DFT results

Crystal, Symmetry, System, Theory, Remark, Result, expt.
AgK5Se3, #189, +1.5% biaxial strain parallel to (0001), PET-OMat-S (machine-learned potential), -, mean atomic volume 38.9 A^3/atom, -
ScKO2, #166, +3% [1-100] uniaxial strain, DFT (PBEsol), without LO-TO splitting, maximum zone-center phonon frequency (no LO-TO splitting) 511 cm^-1, -
InSn, P63/mmc, -, DFT (PBE), without LO-TO splitting, maximum zone-center phonon frequency (no LO-TO splitting) 116 cm^-1, -
AlCoZr6Sb, #189, -, DFT (PBE), doubtful: it includes the strain energy of another functional's geometry, formation energy -0.44 eV atom⁻¹, -
bridgmanite (MgSiO3), Pnma, -, r2SCAN meta-GGA, doubtful: it includes the strain energy of another functional's geometry, total energy with respect to the C2/m structure -54.54 meV per atom, -
Cs2O, #166, -3% biaxial strain parallel to (0001), HSE06@PBE, -, calculated smallest direct gap 2.382 eV, "unstrained Cs2O (R-3m): smallest direct gap = 2.2 eV (powder, 4.2 K, optical absorption)"
Ir3Ti2Li3B, #160, -, DFT (PBEsol), -, formation energy -0.32 eV atom⁻¹, -
AlCl3, C2/m, -, PBE+D3(BJ), -, minimum first-shell distance around Cl 2.330 Å; d_max from Cl to its first coordination shell 2.332 Å, -
FeNi3, #166, -0.5% biaxial strain parallel to (11-20), EAM (force field), -, ΔE vs. the undeformed cell 0.770 meV per atom; avg. in-plane stress (+ = tension) -2.316 GPa, -
Si5GeP8, #6, -, PET-OMAD-S (machine-learned potential), without LO-TO splitting, maximum zone-center phonon frequency (no LO-TO splitting) 546 cm^-1, -
InNaO, P4/mmm, +1.5% biaxial strain in the (110) plane, WC, -, density of states within about 0.2 eV of the Fermi energy 0.221 states/eV per atom, -
Ga2PAs, #160, lattice fixed to that of In2PAs, GFN1-xTB (tight binding), without LO-TO splitting, maximum zone-center phonon frequency (no LO-TO splitting) 235 cm^-1, -